Calculated properties

Nb2VB4 (space group Immm) was studied in HSEsol, where its V/N equals 9.6 A^3/atom.

Within MS2, BeCu2SnSeS3 (space group P1) is found to have a computed band gap of 0.77 eV.

BaPbZr2O6 (space group Imm2) was studied in DFT (PBEsol) (remark: without LO-TO splitting), where its ω_max(Γ) equals 788 cm^-1.

Sr2Fe2OSe2F2 (space group I4/mmm) (external pressure of 4 GPa) was studied in DFT (r2SCAN) (remark: without LO-TO splitting), where its ω_max(Γ) equals 488 cm^-1.

Within DFT (r2SCAN), SrCaO4 (space group C2) (under biaxial strain of +1.5% in the (001) plane) is found to have a unit-cell parameter a of 7.127 Å, a b of 3.797 Å, a c-axis lattice parameter of 7.183 Å, a ρ of 3.742 g cm⁻³, a mean nearest-neighbor separation of 1.825 Å and a distance from strontium to the closest atom in its first coordination shell of 2.535 Å.

InBNAs (space group R3m) ([1-100]–[0001] shear strain: +4.5%) was studied in r²SCAN+D3(BJ), where its computed band gap equals 0.00 eV.

Al2PSb (space group Pmc21) was studied in DFT-LDA, where its V/N equals 23.8 A^3/atom.

Within hybrid DFT (HSE06), La2Rh4ZnIn5 (space group Cmmm) (remark: doubtful: the cell and its end members may not have kept one structure) is found to have an enthalpy of mixing ΔH_mix from the P6/mmm end members LaRh2Zn3 and LaRh2In3 of 0.862 meV/atom.

MgPt6Zn (space group Fm-3m) was studied in DFT (r2SCAN), where its intrinsic resistivity at 300 K equals 16.1 μΩ cm.

Within SOGGA, AlB2-type CrB2 (space group P6/mmm) (remark: without LO-TO splitting) is found to have an ω_max(Γ) of 954 cm^-1.

FrCdICl2 (space group P4/mmm) was studied in optPBE-vdW, where its average electron effective mass equals 0.17 mₑ.

zinc-blende SiGe (space group F-43m) was studied in PBE0, where its computed lowest direct bandgap equals 3.386 eV.

Experiment gives unstrained InSb (F-43m) a highest zone-centre phonon of 184.8 cm⁻¹. Within DFT (PBEsol), wurtzite InSb ([0001] axis strained by +1.5%, remaining dimensions unchanged) (remark: without LO-TO splitting) is found to have an ω_max(Γ) of 172 cm^-1.

Experimentally, unstrained GeO2 (P42/mnm) has a volume of 9.21 Å³/atom (diffraction). Within r²SCAN+rVV10, GeO2 (space group Pna21) (+1% uniaxial strain parallel to [100]) is found to have a V/N of 14.8 A^3/atom.

In4Ga3P3As4 (space group R3m) (+3% uniaxial strain along [0001]) was studied in hybrid DFT (HSE06), where its V/N equals 25.4 A^3/atom.

AgCuAl2Te4 (space group I-42m) was studied in PET-OMat-S+D3(BJ) (machine-learned potential), where its lowest optical-branch frequency at the BZ center (negative for an imaginary mode) equals 35.03 cm^-1, its directionally averaged lattice thermal conductivity κL at 300 K equals 2.438 W/m-K, its κL perpendicular to c at 300 K equals 2.717 W/m-K, its κL along the c axis at 300 K equals 1.880 W/m-K and its κl,avg (300 K, no isotope scattering) equals 2.457 W/m-K.

Ge3Si11 (space group I-4m2) was studied in DFT (PBEsol), where its lowest optical-branch frequency at the BZ center (negative for an imaginary mode) equals 68.09 cm^-1, its directionally averaged lattice thermal conductivity κL at 300 K equals 42.78 W/m-K, its κL perpendicular to c at 300 K equals 52.27 W/m-K and its κl,avg (300 K, no isotope scattering) equals 46.94 W/m-K.

Within DFT (PBEsol), GaAlN2 (space group Pmn21) (under biaxial strain of -3% in the (001) plane) is found to have an E(ε) − E(0) of 29.81 meV/atom and an average in-plane stress (tensile positive) of -14.79 GPa.

BaSrPtI (space group P21/m) was studied in optB88-vdW, where its DOS within ~0.2 eV of EF equals 0.389 states/eV per atom.

Within DFT (PBEsol), Hf4NiSi (space group I422) is found to have a lowest optical-branch frequency at the BZ center (negative for an imaginary mode) of 53.06 cm^-1, a phonon-limited in-plane resistivity ρab at 300 K of 126.1 μΩ cm, a c-axis electron-phonon resistivity at 300 K of 70.95 μΩ cm, an electron-phonon coupling parameter of 0.783 and an electron mean free path at 300 K of 1.662 nm.

Within PET-OMAD-S+D3(BJ) (machine-learned potential), LiBeBi (space group P63mc) is found to have a Hill-averaged shear modulus GH of 44.59 GPa, a Hill-averaged Young's modulus of 106.0 GPa, a c11 of 122.2 GPa, a c12 of 36.39 GPa, a c13 of 18.28 GPa and a c33 of 121.9 GPa.

Cd3In2GaP3Se3 (space group Cm) (at 3 GPa) was studied in DFT (r2SCAN), where its lowest optical-branch frequency at the BZ center (negative for an imaginary mode) equals 40.34 cm^-1.

Within Stillinger-Weber (force field), Cd3Hg2Zn3S8 (space group P3m1) (external pressure of 1.5 GPa) is found to have a V/N of 22.4 A^3/atom.

CaNi2P2 (space group I4/mmm) was studied in PBEsol+DMFT, where its largest persistent d-electron local moment in the paramagnet equals 0.057 μ_B, its maximum short-time (τ = 0) d-shell moment equals 0.961 μ_B and its quasiparticle mass enhancement 1/Z equals 1.222.